r²SCANh gives WCl4 in C2/m, no. 12 a volume of 24.8 Å^3/atom.
hybrid DFT (HSE06) predicts that ScRh3 in Pm-3m, no. 221 has a volume of 14.6 Å^3/atom. In the lab, it shows a volume of 14.93 Å³/atom (diffraction).
OFR2 predicts that hawleyite (CdS) has a volume of 24.9 Å^3/atom. In experiments on it, the volume is 24.81 Å³/atom (diffraction).
revPBE predicts that Pb2Nb2O3(SeO3)4 in C2/c, no. 15 has a volume of 17.5 Å^3/atom. Experiment gives it a volume of 15.45 Å³/atom (293 K, diffraction).
r²SCAN0 predicts that spinel CdCr2O4 in Fd-3m, no. 227 has a volume of 11.2 Å^3/atom. In the lab, CdCr2O4 (Fd-3m) shows a volume of 11.34 Å³/atom (diffraction).
RPBE predicts that FeB-type YPt in Pnma has a volume of 22.9 Å^3/atom.
r²SCAN+D3 predicts that rock-salt TiN in Fm-3m, no. 225 has a volume of 9.4 Å^3/atom. Measurements on TiN (Fm-3m) find a volume of 9.49 Å³/atom (diffraction).
AM05 predicts that Cs3Bi2I6Cl3 in P-3m1, no. 164 has a volume of 44.1 Å^3/atom.
PBE0 gives CoSb2O6 in P4_2/mnm, no. 136 a volume of 11.2 Å^3/atom. Experiment gives it a volume of 11.14 Å³/atom (diffraction).
revPBE gives NdTe2 in P4/nmm, no. 129 a volume of 31.8 Å^3/atom. Experiment gives it a volume of 29.30 Å³/atom (diffraction).
revPBE gives CeTe3 in Cmcm (remark: it relaxed far from the starting structure) a volume of 39.7 Å^3/atom. In the lab, CeTe3 (Ama2) shows a volume of 31.13 Å³/atom (diffraction).
RPBE predicts that chalcopyrite CuGaS2 in I-42d has a volume of 19.9 Å^3/atom. As measured, CuGaS2 (I-42d) has a volume of 18.75 Å³/atom (diffraction).